Computed values

With PBEsol, we obtain for Co6TiSiGe5 in P6mm (at a pressure of 10 GPa) a unit cell dimension a of 4.848 angstrom, a lattice parameter c of 7.553 angstrom, a ρ of 8.562 g/cm³, a ⟨d_NN⟩ of 2.381 angstrom, a shortest Co–neighbor distance in the first coordination shell of 2.343 angstrom and a maximum first-shell bond length around cobalt of 2.523 angstrom.
With PBE+U, we obtain for CaCo2C2O7 in R32 a unit cell dimension a of 4.942 angstrom and a lattice parameter c of 25.34 angstrom.
Calculations on a sheet of VSSe with PBE yield a unit cell dimension a of 3.263 angstrom, a ⟨d_NN⟩ of 2.415 angstrom, a height difference Δz between the highest and lowest atoms of 3.094 angstrom, a shortest V–neighbor distance in the first coordination shell of 2.366 angstrom and a maximum first-shell bond length around vanadium of 2.513 angstrom.
With PBEsol, we obtain for MnAuNiIn in F-43m a unit cell dimension a of 6.264 angstrom, a ρ of 11.49 g/cm³, a ⟨d_NN⟩ of 2.713 angstrom, a shortest In–neighbor distance in the first coordination shell of 2.713 angstrom and a maximum first-shell bond length around indium of 2.713 angstrom.
With LDA, we obtain for Sr2ZnWO6 in P21/c (+1% biaxial strain in the (001) plane) a unit cell dimension a of 5.617 angstrom, a cell length b of 5.604 angstrom, a lattice parameter c of 9.562 angstrom, a ρ of 7.090 g/cm³, a ⟨d_NN⟩ of 2.043 angstrom and a shortest O–neighbor distance in the first coordination shell of 1.913 angstrom. As measured, Sr2ZnWO6 (P21/c) has a = 5.63, b = 5.606 Å (powder X-ray diffraction, on the paper's own axes).
With r2SCAN, we obtain for LiNbSe3 in R-3c a unit cell dimension a of 6.768 angstrom, a lattice parameter c of 17.09 angstrom, a ρ of 4.948 g/cm³, a ⟨d_NN⟩ of 2.533 angstrom, a shortest Li–neighbor distance in the first coordination shell of 2.524 angstrom and a maximum first-shell bond length around lithium of 2.524 angstrom.
With PBE, we obtain for Ge3Si2C in P3m1 (-1% (0001) biaxial strain) a unit cell dimension a of 3.717 angstrom, a lattice parameter c of 9.324 angstrom, a ρ of 4.258 g/cm³, a ⟨d_NN⟩ of 2.206 angstrom, a shortest Ge–neighbor distance in the first coordination shell of 2.007 angstrom and a maximum first-shell bond length around germanium of 2.444 angstrom.
With PBE, we obtain for Mg3Zn4O7 in R3m (R3m order with 29% unlike pairs) a unit cell dimension a of 3.269 angstrom, a lattice parameter c of 55.83 angstrom, a ρ of 4.303 g/cm³ and a ⟨d_NN⟩ of 1.995 angstrom.
Calculations on Sc2InAlN4 in Cmmm (under uniaxial strain of -2% in the [100] direction) with PBE yield a unit cell dimension a of 6.202 angstrom, a cell length b of 9.060 angstrom, a lattice parameter c of 3.148 angstrom, a ρ of 5.403 g/cm³, a ⟨d_NN⟩ of 2.176 angstrom and a shortest In–neighbor distance in the first coordination shell of 2.320 angstrom.
Calculations on tetragonal dimolybdenum nitride (-2.4% (001) biaxial strain) with PBEsol yield a unit cell dimension a of 4.115 angstrom, a lattice parameter c of 8.149 angstrom, a ρ of 9.912 g/cm³, a ⟨d_NN⟩ of 2.058 angstrom, a shortest Mo–neighbor distance in the first coordination shell of 2.058 angstrom and a maximum first-shell bond length around molybdenum of 2.101 angstrom. Experiment gives unstrained Mo2N (tetragonal, I41/amd) a = 4.21, c = 8.06 Å. Experiment gives unstrained Mo2N (β, tetragonal, I41/amd) a density of 9.3 g/cm³.
Calculations on Ba3ScNiO6 in R-3c with PBE+U yield a unit cell dimension a of 10.27 angstrom and a lattice parameter c of 11.20 angstrom.
With PBE+D3(BJ), we obtain for IrCuAs2I2 in P2_1/c (at a pressure of 2 GPa) a unit cell dimension a of 6.309 angstrom, a cell length b of 6.276 angstrom, a lattice parameter c of 6.322 angstrom, a ρ of 8.749 g/cm³, a ⟨d_NN⟩ of 2.541 angstrom and a shortest Ir–neighbor distance in the first coordination shell of 2.559 angstrom.